Compound, Symmetry, System, Method, Cell volume per atom [Å^3/atom], observed
wurtzite ZnS, No. 186, -, r2SCAN+rVV10, 19, volume = 19.81 Å³/atom (diffraction)
Ti₅ZrON₅, No. 8, no spin, DFT-r2SCAN, 10, -